DFT results

PBE gives ordered Sc0.5In0.5N (#156) ((0001) plane strained biaxially by +3.6%) a perpendicular strain ε_⊥ along the (0001) normal of -5.467 %.
MACE-MPA-0 (machine-learned potential) predicts that CuGa2SiN4 (#187) has an atomic volume of 10.5 Å^3/atom.
PBEsol gives Cu3AsSe2S2 (#35) (remark: doubtful: it includes the strain energy of another functional's geometry) a formation energy from the elements of -0.02 eV/atom.
PBE+U gives BaCu3Cr4O12 (barium copper chromium oxide) (#148) a formation energy from the elements of -1.83 eV/atom.
Measurements on LaGa2 (P6/mmm) find a formation enthalpy of -208 kJ/mol, or -0.717 eV per atom (give or take 0.025, by direct synthesis calorimetry). PBEsol gives intermetallic LaGa2 (#191) a formation energy from the elements of -0.73 eV/atom.
EAM (force field) predicts that intermetallic Fe2CoCu (#10) has a lowest zone-center optical phonon frequency (negative if imaginary) of 96.07 cm⁻¹.
PBE gives orthorhombic YNiO3 perovskite a net magnetization of 0.19 μB/atom.
PBEsol gives TiNbGe2Si2 (#5) ((100) plane strained biaxially by -0.8%) an average DOS within approximately ±0.2 eV of the Fermi level of 0.286 states/eV per atom.
LDA gives Na5Pb2O6 (P-31m) a calculated E_gap of 0.00 eV.
PET-OMAD-S (machine-learned potential) gives Al6AsP2Sb3 (#8) (uniaxial ε_[001] = +1.6%, ε_⊥ = 0) an elastic strain energy of 2.201 meV/atom and a uniaxial stress (tension positive) of 1.738 GPa.
PBE+D3(BJ) gives VSeS (#187) (using the WSeS cell parameters) an average DOS within approximately ±0.4 eV of the Fermi level of 0.478 states/eV per atom, a spin polarization around the Fermi energy of -12.01 % and a largest single-site spin moment (m_max) of 0.724 μ_B.
mBJ gives T-phase BiFeO3 (remark: doubtful) a hole effective mass (harmonic mean over directions) of 3.759 m_0.
r²SCAN predicts that Li3VO4 (lithium vanadium oxide) (#62) (uniaxial strain ε = -3% along [001]) has an a of 10.91 Å, a cell length b of 6.337 Å, a c-axis length of 4.896 Å, a mass density of 2.663 g cm⁻³, a mean distance to the closest neighbouring atom of 1.797 Å and a minimum first-shell coordination distance d_min of O of 1.714 Å.
r2SCAN+rVV10 gives LaZnSbS (#129) an average DOS within approximately ±0.2 eV of the Fermi level of 0.103 states/eV per atom.
LDA gives ordered Si1.5Ge0.5C (#186) an atomic volume of 12.6 Å^3/atom.
r2SCAN+D3(BJ) predicts that ordered W0.5Mo0.5S1.25Se0.75 (#156) ((0001) plane strained biaxially by +1.2%) has an elastic strain energy of 4.560 meV/atom and an average in-plane stress (tensile positive) of 3.166 GPa.
In experiments on unstrained WC (P-6m2), the density is 15.63 g/cm³ (given as specific gravity). rev-vdW-DF2 gives WC (tungsten carbide) (#160) ((0001) plane strained biaxially by -2.4%) an a of 2.882 Å, a c-axis length of 16.91 Å, a mass density of 16.04 g cm⁻³, a mean distance to the closest neighbouring atom of 2.172 Å, a minimum first-shell coordination distance d_min of C of 2.158 Å and a longest C–neighbour distance in the first coordination sphere of 2.195 Å.
As measured, GaAlO3 (alloy, R-3c) has a band gap of 6.45 eV (film, XPS energy-loss onset). HSE06@PBE gives monoclinic GaAlO3 (C2/m) (-2% biaxial strain in the (001) plane) a calculated lowest direct band-gap energy E_dir of 5.716 eV.
PBEsol predicts that AlZrCN (#123) ((001) plane strained biaxially by -1.5%) (remark: without LO-TO splitting) has an ω_max(Γ) of 596 cm⁻¹.
HSE06 predicts that Sn4Ge2SeTe5 (#156) has a calculated E_gap of 0.50 eV.
PET-MAD-S 1.6 (machine-learned potential) predicts that K6NBr3 (#225) (remark: without LO-TO splitting) has an ω_max(Γ) of 327 cm⁻¹.
r²SCAN predicts that a nanosheet of Sb2S3 (+2% in-plane uniaxial strain perpendicular to the shortest lattice vector, other dimensions fixed) has an ionization energy of 5.51 eV.
PBEsol predicts that SrSnO3 (Imma) (-1.5% biaxial strain in the (001) plane) has a longest Sr–neighbour distance in the first coordination sphere of 2.576 Å and a perpendicular strain ε_⊥ along the (001) normal of 1.042 %.
CHGNet 0.3.0 (machine-learned potential) predicts that 2H-CuAlO2 (uniaxial strain ε = -3% along [0001]) has an elastic strain energy of 11.99 meV/atom and a uniaxial stress (tension positive) of -12.76 GPa.